PBEsol gives Rb3RuF6 (rubidium ruthenium fluoride) (I4/mmm, #139) a net magnetization of 0.10 μ_B/atom.

PBE predicts that CdMnO2 (R-3m) (+0.75% biaxial strain in the (0001) plane) (remark: not the ground state) has a net magnetization of 1.24 μ_B/atom.

PBEsol gives intermetallic MnCoCuPb (F-43m, #216) a net magnetization of 0.99 μ_B/atom.

PBEsol predicts that MnFePd3Ni3 (P-4m2) has a net magnetization of 1.21 μ_B/atom.

PBEsol gives CrGe2S3 (Immm, #71) (-1.2% uniaxial strain along [001]) a net magnetization of 0.67 μ_B/atom.

r2SCAN gives 1T-CrSe2 (+0.75% biaxial strain in the (0001) plane) a net magnetization of 0.77 μ_B/atom.

LDA predicts that ordered VWSe3.5Te0.5 (P3m1, #156) (remark: doubtful: the smearing may have much effect on the result) has a net magnetization of 0.08 μ_B/atom.

PBE+U gives K3SbFe2O6 (C2/m) a net magnetization of 0.00 μ_B/atom.

PBEsol predicts that a 2D sheet of FeRuCSe (on the lattice of RuFeCTe) has a net magnetization of 0.42 μ_B/atom.

r2SCAN predicts that intermetallic Fe2RhCo (P4/mmm, #123) (+3.38% shear strain between [100] and [001]) has a net magnetization of 2.32 μ_B/atom.

LDA predicts that Cr2CN (R-3m, #166) (spins ferromagnetic) has a net magnetization of 0.70 μ_B/atom.

PBE predicts that intermetallic PdCo2Ni (P2_1/m, #11) (+2% biaxial strain in the (100) plane) has a net magnetization of 1.10 μ_B/atom.

PBE gives intermetallic MnIr2Au (Pmm2, #25) (remark: not the ground state) a net magnetization of 0.78 μ_B/atom.

WC gives Mn2SnS4 (manganese tin sulfide) (Cmmm, #65) (+1.2% biaxial strain in the (001) plane) a net magnetization of 0.00 μ_B/atom.

PBEsol predicts that Eu3In2O5F2 (I4/mmm) has a net magnetization of 1.73 μ_B/atom.

PBE predicts that intermetallic Hf5MnSn3 (P6_3/mcm, #193) has a net magnetization of 0.01 μ_B/atom.

PBE gives Fe6SnGe2Si3 (P3m1) a net magnetization of 0.56 μ_B/atom.

PBE+U predicts that Pb2HfVO6 (lead hafnium vanadium oxide) (P4mm, #99) has a net magnetization of 0.00 μ_B/atom.

PBE gives CrWN2 (chromium tungsten nitride) (P-6m2, #187) (-0.5% biaxial strain in the (0001) plane) a net magnetization of 0.11 μ_B/atom.

PBE+U gives MnHgSbO4 (P4_322, #95) a net magnetization of 0.67 μ_B/atom.

PBEsol predicts that intermetallic CoCu (Cmmm, #65) (at 10 GPa) has a net magnetization of 0.78 μ_B/atom.

BLYP gives CrV3O6 (chromium vanadium oxide) (R3, #146) a net magnetization of 0.12 μ_B/atom.

PBE+U gives Ba5MoCr4O15 (barium molybdenum chromium oxide) (Amm2, #38) a net magnetization of 0.18 μ_B/atom.

PBE+D3(BJ) predicts that WMo2ReS8 (P3m1) (-0.5% biaxial strain in the (0001) plane) has a net magnetization of 0.00 μ_B/atom.

LDA gives ordered VS0.5Se1.5 (P-3m1, #164) a net magnetization of 0.22 μ_B/atom.

WC gives L10 PdFe (spins ferromagnetic) a net magnetization of 1.62 μ_B/atom. In the lab, Fe0.5Pd0.5 (alloy, Fm-3m) shows a saturation moment per atom of 1.604 μB.

PBE predicts that intermetallic ErCoGa5 (P4/mmm, #123) has a net magnetization of 0.35 μ_B/atom.

PBEsol predicts that V3WSe6Te2 (P3m1, #156) has a net magnetization of 0.18 μ_B/atom.

PBEsol predicts that CrNb3S6 (chromium niobium sulfide) (P6_322, #182) (spins ferromagnetic) (remark: doubtful) has a net magnetization of 0.30 μ_B/atom. When CrNb3S6 (sqrt3 x sqrt3 Cr-intercalated 2H-NbS2, P6322) is measured, the saturation moment per atom is 0.268 μB (single crystal, 2 K, M(H) magnetometry).

PBE+U gives SrCa2Fe2O5 (strontium calcium iron oxide) (Immm, #71) a net magnetization of 0.00 μ_B/atom.

PBEsol predicts that rock-salt CoH has a net magnetization of 0.60 μ_B/atom.

r2SCAN predicts that Y2MnCoO6 (P-6m2) (-1% biaxial strain in the (11-20) plane) (remark: not the ground state; doubtful: the cells may differ in a second way, such as a distortion that only some of them made, so their differences needn't come from the stated change) has a net magnetization of 0.60 μ_B/atom.